Sb₂Se in C2/m / r2SCAN+rVV10 / perceptual lightness L* 88 / redness (a*) 0.00 / b* -3 / C* value in CIELAB color space 3
Cs2Pu3O8(TeO3)2 in P-1 / r2SCAN shifted to the HSE06 gap / direct absorption edge (α = 1 μm⁻¹) 2.83 eV / calculated onset–gap separation (E_onset − E_gap) 0.03 eV / direct absorption edge (α = 10 μm⁻¹) 3.65 eV / direct optical absorption coefficient α at λ = 589 nm 0.00 per μm / photovoltaic efficiency limit of a 0.5 μm film from direct optical transitions 6.3 %
Sr₂AuF₆ in Cmce / r²SCAN / shear elastic modulus 26.9 GPa / elastic modulus (E) 71.5 GPa / Poisson coefficient 0.33 / mass density 5.60 g cm⁻³ / B 69.1 GPa / elastic anisotropy (universal index) 0.06
Y₂Pt₆CuB in R-3m / r²SCAN / Bader volume averaged over Y sites 14.7 Å3 / Bader volume averaged over Pt sites 21.3 Å3 / Bader volume averaged over Cu sites 11.8 Å3 / Bader volume averaged over B sites 5.2 Å3
Rb₃Np₂HfS₆ in C2/m / r2SCAN+rVV10 / net magnetization 0.0 μ_B/atom
X2-yttrium monosilicate in C2/c / r2SCAN + spin-orbit coupling / SOC-induced valence-band spin splitting 0.00 meV / valence-band spin-splitting constant 0.00 eV Å / conduction-band spin splitting Δc 0.00 meV / spin-splitting coefficient α for conduction electrons 0.00 eV Å
Ba₃AlF₉ in Pnma / r2SCAN shifted to the HSE06 gap / long-wavelength refractive index 1.50 / clamped-ion dielectric permittivity ε(∞) 2.26 / index of refraction n for 589 nm light 1.51 / long-wavelength birefringence 0.011 / birefringence at a wavelength of 589 nm 0.012 / Abbe value 99
KRu₂O₈ in C2/m / r²SCAN / zz component of the K electric-field-gradient tensor in its principal axis system 1.62 ×10²¹ V/m² / EFG asymmetry parameter η at the K site 0.41 / absolute value of the nuclear quadrupole coupling constant of potassium 2.36 MHz / K NQR frequency ν_NQR (highest line) 1.21 MHz / zz component of the Ru electric-field-gradient tensor in its principal axis system -2.70 ×10²¹ V/m² / EFG asymmetry parameter η at the Ru site 0.27
TiMo₅ in Cmmm / r²SCAN / wavelength at the reflectance minimum 400 nm / minimum reflectance of the dip 54 %
CaSb3O4Br3 in I4mm / r2SCAN+rVV10 / n(Sb 5s) per atom summed over filled states 1.7 / centroid of the occupied Sb 5s PDOS (E_VBM = 0) -7.24 eV / n(Sb 5p) per atom summed over filled states 1.5 / centroid of the occupied Sb 5p PDOS (E_VBM = 0) -4.56 eV / n(O 2p) per atom summed over filled states 5.0 / centroid of the occupied O 2p PDOS (E_VBM = 0) -3.87 eV
La₂Y₂Au₃ in I2₁3 / r²SCAN / interband contribution to ε2 at 0.5 eV 83 / interband contribution to ε2 at 0.75 eV 61 / interband contribution to ε2 at 1 eV 43 / interband contribution to ε2 at 1.25 eV 36 / interband contribution to ε2 at 1.5 eV 28 / interband contribution to ε2 at 2 eV 16
Cu₂HgSiSe₃S in Cm / r²SCAN / n-type DOS effective mass 0.10 mₑ / conduction-band effective DOS at room temperature 8.5e+17 cm^-3 / splitting between the lowest and second-lowest conduction bands 1.65 eV / effective hole mass 0.74 mₑ / density-of-states mass md* for holes 1.6 mₑ / VB effective density of states at room temperature 5e+19 cm^-3
Sr₂Pd₂In₃ in C2/m / r²SCAN / Bader volume averaged over Sr sites 20.8 Å3 / Bader volume averaged over Pd sites 26.3 Å3 / Bader volume averaged over In sites 27.5 Å3
wurtz-stannite Li₂CdSiS₄ / r²SCAN / elastic stiffness C44 16.1 GPa / elastic stiffness C55 17.6 GPa / elastic stiffness C66 16.1 GPa
Cu5Zn in Cmmm / r²SCAN / perceptual lightness L* 88 / redness (a*) 6 / b* 12 / C* value in CIELAB color space 14
Tl₂VBr₂Cl₄ in C2/m / r2SCAN+U+rVV10 / elastic stiffness C11 26.5 GPa / elastic stiffness C12 17.6 GPa / elastic stiffness C13 24.4 GPa / elastic stiffness C22 29.7 GPa / elastic stiffness C23 17.2 GPa / elastic stiffness C33 27.3 GPa
TbVO2(SeO3)2 in P21/m / r²SCAN / cell volume per atom 13 Å³ per atom; vs observed: volume = 13.14 Å³/atom (293 K, diffraction)
Rh₇Ir₅ in Cmmm / r²SCAN / unscreened intraband plasma energy 8.18 eV / lowest principal unscreened plasma frequency 7.95 eV / localised surface plasmon Q factor (−ε1/ε2) for 633 nm light 0.88 / solar absorptivity of the opaque material 18 % / T_vis of a 10 nm film 9 % / spectral width of the indefinite-permittivity range 0.00 eV
Li₂AgAl₂ in R-3m / r²SCAN / interband contribution to ε2 at 3 eV 17 / interband contribution to ε2 at 5 eV 3.5
HfFeB₄ in Cmmm / r²SCAN / net magnetization 0.0 μ_B/atom
Sc₂PtAg in Fm-3m / r²SCAN / n(Sc 3d) per atom summed over filled states 1.8 / occupied Sc 3d band centre relative to EF -2.38 eV / n(Pt 5d) per atom summed over filled states 9.0 / occupied Pt 5d band centre relative to EF -3.68 eV / n(Ag 4d) per atom summed over filled states 9.7 / occupied Ag 4d band centre relative to EF -5.64 eV
LaAgAu2 in Pmmn / r²SCAN / interband contribution to ε2 at 3 eV 6.1 / interband contribution to ε2 at 5 eV 7.1
Y₃Cu₂Zn₄ in C2/m / r²SCAN / interband contribution to ε2 at 3 eV 4.6 / interband contribution to ε2 at 5 eV 8.2
Hf₄In₂BN in P-3m1 / r²SCAN / nearest-neighbour Hf–N distance 2.26 Å / nearest-neighbour Hf–B distance 2.31 Å / nearest-neighbour Hf–In distance 3.10 Å